Simulation summary

r²SCAN gives Y6NiAl2 (Immm) a volume of 26.6 Å^3/atom.
r2SCAN+rVV10 gives orthorhombic BaFeNS (Cmcm, #63) a calculated E_gap of 0.86 eV.
r²SCAN gives spinel Fe₂MnO₄ a formation energy from the elements of -1.79 eV per atom. Experimentally, Fe2MnO4 (Fd-3m) has a formation enthalpy of -293.5 kcal/mol (spinel, 298 K, galvanic cell EMF).
r2SCAN+rVV10 gives tetragonal CdCl₆CrCs₂ (P4/mmm, #123) a ρ_calc of 3.99 g/cm³, a cohesive energy of the solid of 3.31 eV per atom and a DOS(EF) of 0.195 per eV per atom.
r²SCAN predicts that hexagonal Fe₆Ge₆Ti (P6/mmm, #191) has a maximum local magnetic moment of 2.51 μ_B, a saturation magnetic polarisation Js of 0.00 T, an absolute DOS spin polarization at EF of 0.0 % and a FM stabilisation energy against the most favourable competing order of -31 meV per magnetic atom. Experiment gives it an ordered moment of 1.68 μB (for Fe, 2 K, powder neutron diffraction).
r2SCAN+U gives KCrCl3 (C2/c) a magnetic moment per atom of 0.80 μB/atom.
r²SCAN predicts that hexagonal GaPtU (P6̄2m, #189) has a calculated E_gap of 0.00 eV. When it is measured, the band gap is 0 eV (ZrNiAl type, a metal, no gap).
r²SCAN gives cubic Be₂MnPd (Fm3̄m, #225) a magnetic moment per atom of 0.87 μB/atom.
r2SCANh gives monoclinic AlCaCuN₂ (P2/m, #10) a magnetic moment per atom of 0.00 μB/atom.
r²SCAN predicts that tetragonal B₂Fe₂Gd (I4/mmm, #139) has an incompressibility of 139 GPa.
r2SCAN+rVV10 gives monoclinic Ca₂I₆Y (P2/m, #10) a ρ_calc of 4.37 g/cm³ and a cohesive energy of the solid of 3.64 eV per atom.
r²SCAN gives tetragonal AgBaCuS₂ (I4̄m2, #119) a magnetic moment per atom of 0.00 μB/atom.